{"formula": "cerium oxyselenide", "sg": "P-3m1", "xc": "HSE03", "net magnetic moment [μB/atom]": 0.40}
{"formula": "Cu2TlAlTe4", "sg": "I-42m", "xc": "HSE", "calculated smallest direct gap [eV]": 0.440}
{"formula": "In2Al2N3P", "sg": "C2", "xc": "GW (G₀W₀@HSE06)", "calculated smallest direct gap [eV]": 1.610}
{"formula": "Ge2Zn3O5", "sg": "Cm", "xc": "r²SCAN", "calculated smallest direct gap [eV]": 2.564}
{"formula": "lutetium arsenate", "sg": "I4_1/amd", "case": "at 6 gigapascals", "xc": "HSEsol", "calculated band gap [eV]": 6.11}
{"formula": "Cd3ZnS3Te", "sg": "Pm", "xc": "Stillinger-Weber (force field)", "lowest optical phonon at the zone centre (negative if imaginary) [cm⁻¹]": 79.30}
{"formula": "Ti5VC6", "sg": "P-3m1", "xc": "r2SCAN-L", "density of states within about 0.4 eV of the Fermi level [states/eV per atom]": 0.233}
{"formula": "CaIrRuGe2", "sg": "I-4m2", "xc": "revTPSS", "formation energy [eV/atom]": -0.61}
{"formula": "Pb2TiSiO6", "sg": "P4/mmm", "xc": "GGA-PBEsol", "lowest optical phonon at the zone centre (negative if imaginary) [cm⁻¹]": -191.3}
{"formula": "Cd3HgS2Se2", "sg": "P3m1", "xc": "PBEsol+D3", "remark": "doubtful: the gap is so narrow that the bands may be inverted", "hole mass (harmonic mean over directions) [m_e]": 0.123}
{"formula": "HfNi2Si3", "sg": "P-4m2", "xc": "HSE", "elastic constant C33 [GPa]": 245.4, "elastic constant C44 [GPa]": 26.00, "Poisson's ratio (Hill average)": 0.359, "longitudinal speed of sound in a polycrystal [km/s]": 5.577, "transverse speed of sound in a polycrystal [km/s]": 2.613, "elastic Debye temperature [K]": 357.7}
{"formula": "Y2NBi", "sg": "P4/nmm", "case": "+2% equibiaxial strain in (110)", "xc": "GGA-PBEsol", "volume [Å³/atom]": 23.5}
{"formula": "Sc2PN", "sg": "P4/mmm", "case": "at 3 GPa", "xc": "optB88-vdW", "volume [Å³/atom]": 14.9}
{"formula": "GaAlPSb", "sg": "P3m1", "xc": "GGA-PBEsol", "bulk modulus [GPa]": 66}
{"formula": "TaTi2SiC4", "sg": "P3m1", "case": "uniaxial strain ε = -0.8% along [0001]", "xc": "r²SCAN", "lowest optical phonon at the zone centre (negative if imaginary) [cm⁻¹]": 82.76}
{"formula": "4H-tin disulfide", "case": "shear strain of +2.25% between the [1-100] and [11-20] directions", "xc": "r2SCAN+D3(BJ)", "remark": "without LO-TO splitting", "highest zone-center phonon frequency [cm-1]": 363, "expt.": "unstrained SnS2 (P-3m1): highest zone-centre phonon 339 cm⁻¹ (single crystal, room-temperature far-infrared reflectivity)"}
{"formula": "CsIrSe2", "sg": "R3m", "xc": "GGA-PBEsol", "elastic Debye temperature [K]": 233.3}
{"formula": "Na2NiZnO4", "sg": "P2/m", "case": "uniaxial strain ε = -1.2% along [100]", "xc": "r²SCAN", "lattice constant a [Å]": 5.190, "lattice constant b [Å]": 2.941, "lattice constant c [Å]": 5.516, "density [g/cm³]": 4.867, "mean distance to the nearest neighbour [Å]": 2.034, "shortest distance from Ni to its first shell of neighbours [Å]": 1.905}
{"formula": "TiPtNiZn", "sg": "I-4m2", "case": "uniaxial strain ε = -1.5% along [100]", "xc": "vdW-DF-cx", "volume [Å³/atom]": 13.4}
{"formula": "Al2LaZn3", "sg": "P6/mmm", "xc": "M06-SX", "calculated band gap [eV]": 0.00}
{"formula": "tolovkite (IrSbS)", "xc": "evGW0@r2SCAN", "calculated smallest direct gap [eV]": 2.026}
{"formula": "NaLi2BiI6", "sg": "R3", "case": "+3% biaxial strain in the (0001) plane", "xc": "HSE", "calculated band gap [eV]": 3.38}
{"formula": "MgRu2Ge2", "sg": "I4/mmm", "xc": "r²SCAN", "density of states within about 0.2 eV of the Fermi level [states/eV per atom]": 0.220, "Drude plasma energy (mean over directions) [eV]": 2.503, "Drude plasma energy (in the basal plane) [eV]": 2.783, "Drude plasma energy (along c) [eV]": 1.819, "resistivity times mean free path, ρλ (mean over directions) [10⁻¹⁶ Ω m²]": 39.02, "resistivity times mean free path, ρλ (in the basal plane) [10⁻¹⁶ Ω m²]": 31.12}
{"formula": "Cs3RbLi2P2", "sg": "Pm", "case": "uniaxial strain ε = +3% along [100]", "xc": "r²SCAN", "volume [Å³/atom]": 34.8}
{"formula": "LiIr2Ge2", "sg": "I4/mmm", "xc": "r²SCAN", "elastic constant C33 [GPa]": 194.8, "elastic constant C44 [GPa]": 9.36, "Poisson's ratio (Hill average)": 0.386}
{"formula": "ScGa3N3As", "sg": "P3m1", "xc": "RPA@r2SCAN", "formation energy [eV/atom]": -0.59}
{"formula": "TaMo2CN2", "sg": "Cm", "xc": "r2SCAN+SOC", "volume [Å³/atom]": 10.4}
{"formula": "MnIr2Al", "sg": "Fm-3m", "case": "keeping the MnCo2Al lattice", "xc": "r²SCAN", "lowest optical phonon at the zone centre (negative if imaginary) [cm⁻¹]": 226.2}
{"formula": "Mg3Pd4In2", "sg": "P-3m1", "xc": "PET-MAD-S 1.6 (machine-learned potential)", "bulk modulus [GPa]": 94}
{"formula": "BaGeP2S8", "sg": "C2/m", "xc": "MACE-MPA-0 (machine-learned potential)", "lowest optical phonon at the zone centre (negative if imaginary) [cm⁻¹]": -41.77}
{"formula": "HfFeGa5", "sg": "P4/mmm", "xc": "TM", "formation energy [eV/atom]": -0.39}
{"formula": "D019 Fe3Sn", "case": "shear strain of +1.8% between the [11-20] and [0001] directions", "xc": "HSE", "density of states within about 0.2 eV of the Fermi level [states/eV per atom]": 0.306, "spin polarisation near the Fermi level [%]": -21.47, "largest spin moment on one atom [μB]": 3.077, "energy relative to the unstrained cell [meV/atom]": 0.264, "shear stress [GPa]": 0.586, "expt.": "unstrained Fe3Sn (P63/mmc): ordered moment 2.2 μB (for Fe, saturation magnetisation)"}